Y4Ge2SeS in R3m by SevenNet-0 (machine-learned potential) => K_0 69 GPa
InAl₅As₅Sb in Cm, no. 8, uniaxial strain ∥ [010]: +1.6%, transverse dimensions constant by HSE06 => calculated lowest direct bandgap 1.700 eV, strain energy 2.420 meV atom⁻¹, uniaxial stress (tension positive) 1.972 GPa
carbon dioxide (CO₂) in P4₂/mnm, no. 136, under 0.5 GPa by rVV10 => lowest zone-centre optic mode frequency (negative when imaginary) 109.7 cm^-1
VPt in Pm-3m, no. 221 by PBEsol => magnetic moment per atom 0.93 μB/atom
Ba₂CoB₂O₆ in R-3m, no. 166, under biaxial strain of +1.2% in the (0001) plane by mBEEF => spin polarization near E_F -100 %, largest single-site spin moment (m_max) 2.665 Bohr magnetons
CoPtSi in P6₃/mmc, no. 194 by revTPSS => D(E) averaged from about 0.2 eV below to about 0.2 eV above E_F 0.563 states/eV per atom
La₂Au₂CuPt₃ in Cm, no. 8 by r²SCAN => volume 20.5 Å³/atom
dimorphite (As4S3) in Pnma, at 1.5 GPa by r2SCAN+D3(BJ) => directionally averaged hole effective mass (harmonic mean) 0.658 m₀
C14H4Te12 in P-1 by HSE06+D3 => lattice parameter a 7.031 angstrom, cell length b 6.950 angstrom, c-axis lattice parameter 14.12 angstrom, volumetric mass density 4.319 g/cc, mean nearest-neighbor separation 1.571 angstrom, minimum first-shell distance around Te 2.087 angstrom
AgBi₂ in P-3m1, no. 164, lattice parameters set to HgBi₂ values by PBEsol (remark: doubtful) => mean magnitude of the group velocity on the Fermi surface 7.303 10⁵ m/s
tungsten disulfide (WS₂) in P-6m2, no. 187, under 3 GPa by rev-vdW-DF2 => directionally averaged hole effective mass (harmonic mean) 0.826 m₀; vs measured: WS2 (single-layer 2H, P63/mmc): hole mass = 0.45 m_e (monolayer, doped, 85 K, ARPES)
rock-salt SrO in Fm-3m by PBEsol => calculated lowest direct bandgap 3.271 eV; vs measured: smallest direct gap = 5.79 eV (NaCl structure, 2 K, at X)
Ti3S3Se2Te in P3m1 by HSE03 => calculated band gap 0.00 eV
Mg2Y3 in P4/mmm, at 6 GPa by PET-OMAD-S (machine-learned potential) => volume 24.3 Å³/atom
V₅Mo₃ in P4/mmm, no. 123, uniaxial strain ε = +2.4% along [001] by rSCAN => calculated band gap 0.00 eV
PbCuF₄ in C2/m, no. 12 by SevenNet-0 (machine-learned potential) => G_Hill 17.50 GPa, Hill Young's modulus E_H 45.86 GPa, Hill-averaged Poisson ratio 0.310, polycrystalline longitudinal sound velocity 3.258 km/s, transverse elastic wave velocity in the polycrystal 1.709 km/s, Debye temperature derived from elastic moduli 225.7 K
Ca₃Sc₄O₉ in R3, no. 146 by r²SCAN => volume 13.0 Å³/atom
SrPt2Zn3 in C2/m by PET-OMat-S (machine-learned potential) => lowest zone-centre optic mode frequency (negative when imaginary) 41.58 cm^-1
Na₂AgTlF₆ in R3, no. 146, under biaxial strain of -2% in the (11-20) plane by B3LYP => calculated band gap 3.09 eV
CsMg₄Bi₃ in P4/mmm, no. 123 by PBEsol => conduction-band effective mass 0.34 m₀
C₃H₅AuClN in P2₁/m, no. 11, under 2 GPa by HSE06+D3 => calculated band gap 4.37 eV
MnCo₃Pd in Imm2, no. 44, (010) biaxial strain, ε_∥ = -3.6%, ε_⊥ = 0 by PBEsol (remark: doubtful) => D(E) averaged from about 0.2 eV below to about 0.2 eV above E_F 1.283 states/eV per atom, spin polarization near E_F -16.81 %, largest single-site spin moment (m_max) 1.327 Bohr magnetons, strain energy 48.58 meV atom⁻¹, mean in-plane stress (negative in compression) -21.25 GPa
Cd₄In₂AsPN₈ in Pm, no. 6 by PBEsol => volume 13.8 Å³/atom
Tl2NaSbO4 in I-4 by B1WC => volume 19.5 Å³/atom